Computed values

Compound & Symmetry & Case & experimental value & Theory & Remark & Result \\
\hline
Mg$_{2}$Li$_{2}$Sr$_{3}$P$_{4}$ & P-3m1, trigonal & - & - & PET-OMAD-S (machine-learned potential) & - & volume 22.0 Å³/atom \\
Ir$_{2}$LaB$_{2}$N & I4/mmm, tetragonal & -0.8% uniaxial strain along [001] & - & optB88-vdW & - & calculated band gap 0.00 eV \\
SnSi$_{5}$N$_{8}$ & Pm, monoclinic & - & - & r²SCAN+SOC & - & calculated smallest direct gap 3.710 eV \\
VW$_{3}$Si$_{2}$C$_{6}$ & P3m1, trigonal & - & - & DFT-PBEsol & - & volume 11.6 Å³/atom \\
CrRbF$_{6}$ & R-3, rhombohedral & - & - & DFT-PBEsol & - & largest spin moment on one atom 0.875 μB \\
In$_{4}$AgCu & P4/mmm, tetragonal & on the lattice of AuAgIn4 & - & DFT-PBEsol & - & lowest optical phonon at the zone centre (negative if imaginary) 58.20 cm⁻¹ \\
P2SSe2 & C2/m & - & - & rVV10 & - & lattice constant a 13.55 Å; lattice constant b 3.595 Å; lattice constant c 9.402 Å; density 3.669 g/cm³; mean distance to the nearest neighbour 2.298 Å; β of the conventional cell 95.39 ° \\
Mg$_{2}$GeO$_{4}$ & Fd-3m, cubic & +1% biaxial strain in the (001) plane & unstrained Mg2GeO4 (Fd-3m): volume = 10.01 Å³/atom (diffraction) & rigid-ion Morse (force field) & - & volume 10.5 Å³/atom \\
Cs2SnCl4I2 & I4/mmm & - & - & PBEsol+D3(BJ)-ATM & - & electron effective mass 0.32 m_e \\
MgBeSe2 & I-42d & - & - & DFT-r2SCAN & - & formation energy -1.16 eV/atom \\
K2SrOsO6 & Fm-3m & - & - & DFT-HSE06 & - & calculated band gap 2.14 eV \\
NiPtAl2 & P4/mmm & +1.6% uniaxial strain along [001], other dimensions held & - & rVV10 & - & density of states within about 0.2 eV of the Fermi level 0.457 states/eV per atom; mean Fermi velocity 6.169 10⁵ m/s; energy relative to the unstrained cell 2.268 meV/atom; uniaxial stress, positive in tension 3.083 GPa \\
BiRb$_{2}$CsF$_{6}$ & R3, rhombohedral & -0.5% biaxial strain in the (0001) plane & - & DFT-PBEsol & - & static dielectric constant 6.7 \\
Pt$_{5}$Fe & Cmmm, orthorhombic & - & - & PBEsol+DMFT & - & calculated band gap 0.00 eV \\
Al$_{3}$SbS$_{4}$Se$_{2}$ & Cm, monoclinic & - & - & SevenNet-0 (machine-learned potential) & - & formation energy -0.79 eV/atom \\
Zn$_{2}$Cd$_{2}$SeTe$_{3}$ & R3m, rhombohedral & - & - & DFT (LDA) & - & calculated band gap 0.52 eV \\
BaAsF & Cmcm, orthorhombic & +1% biaxial strain in the (001) plane & - & HSEsol+SOC & - & calculated band gap 0.00 eV \\
Al$_{4}$NbLa & F-43m, cubic & - & - & PBEsol+DMFT & - & largest lasting moment of a d shell in the paramagnet 0.159 μB; largest instantaneous moment of a d shell 1.780 μB \\
Al$_{2}$CaC$_{2}$ & P-3m1, trigonal & - & - & DFT-PBEsol & - & formation energy -0.24 eV/atom \\
SnB$_{2}$ZrS$_{3}$O$_{3}$ & P1, triclinic & - & - & DFT-PBEsol & - & calculated smallest direct gap 2.191 eV \\
SnAl$_{2}$CaO$_{6}$ & R3, rhombohedral & - & - & DFT-PBEsol & - & electron effective mass 0.38 m_e \\
Al4PAs2Sb & P-4m2 & - & - & DFT-HSE06 & doubtful & hole mass (harmonic mean over directions) 0.277 m_e \\
TlLuSSe & P-6m2, hexagonal & - & - & DFT-PBEsol & - & volume 25.3 Å³/atom \\
In$_{2}$Ba$_{3}$As$_{2}$P$_{2}$ & C2, monoclinic & - & - & DFT-PBEsol & - & hole mass (harmonic mean over directions) 0.312 m_e; shear modulus (Hill average) 20.71 GPa; Young's modulus (Hill average) 53.30 GPa; highest zone-centre vibration of the computed cell 297.8 cm⁻¹; energy of mixing from Ba3In2P4 and Ba3In2As4 in the C2/c structure 3.894 meV/atom; Poisson's ratio (Hill average) 0.287 \\